First-principles data

We ran r2SCAN on PtCs₄O₄ (I4/m) and found that its average volume per atom is 24.4 Å³ per atom.
We ran LDA on ScHfRhZn (P4mm) and found that its average volume per atom is 16.4 Å³ per atom.
We ran r2SCAN on LaRhGe (P63/mmc) and found that its average volume per atom is 22.4 Å³ per atom.
When Ti₃GeC (Cmcm) is calculated with SevenNet-l3i5 (machine-learned potential), the average volume per atom is 14.0 Å³ per atom.
When Al₂IrLa (Cmcm) is calculated with SevenNet-0 (machine-learned potential), the average volume per atom is 20.7 Å³ per atom.
Experiment gives YO2 (P21/c) a volume of 17.16 Å³/atom (diffraction). We ran SevenNet-0 (machine-learned potential) on YO₂ (C2/m) and found that its average volume per atom is 13.2 Å³ per atom.
When RbCrCl3 (C2/c) is calculated with PBEsol (remark: not the ground state), the average volume per atom is 26.1 Å³ per atom.
When Cs₄TeSeO₈ (Cmmm) is calculated with PBEsol, the average volume per atom is 17.6 Å³ per atom.